At the PBEsol level, Ca2Pd4SnGeSi2 (P4mm) (2 + 2 superlattice) shows an average DOS within approximately ±0.4 eV of the Fermi level of 0.504 states/eV per atom.
According to HSE12, rock salt InAs has a computed band gap E$_g$ of 0.00 eV. Experiment gives InAs (F-43m) a band gap of 0.36 eV.
At the HSE06@PBE level, a nanosheet of In$_2$SeS (parallel-stacked bilayer, S on top of In) shows a computed smallest direct gap of 1.908 eV.
According to PBEsol, Ba$_2$SrBi$_2$ (P$\bar{3}$m1, No. 164) has an a-axis lattice constant of 5.823 Å, a length of lattice vector c of 7.331 Å, a crystallographic density D$_x$ of 6.019 g/cm^3, a mean distance to the closest neighbouring atom of 3.488 Å and an average distance from Ba to its 11 nearest neighbors of 3.913 Å.
At the LDA level, W$_2$CoIr (Pmma, No. 51) (m/n superlattice, m = 2, n = 2) shows a computed band gap E$_g$ of 0.00 eV.
According to PBEsol, K2InCuCl6 (Fm-3m) has a formation energy per atom of -1.36 eV/atom.
According to WC, Ag$_2$Au$_2$SnGeO$_4$ (C2, No. 5) (m/n superlattice, m = 1, n = 1) has a direction-averaged hole mass m$_h$ (harmonic mean) of 0.484 m_e.
At the vdW-DF-cx level, VPt (P4/mmm, No. 123) shows an average DOS within approximately ±0.4 eV of the Fermi level of 0.850 states/eV per atom.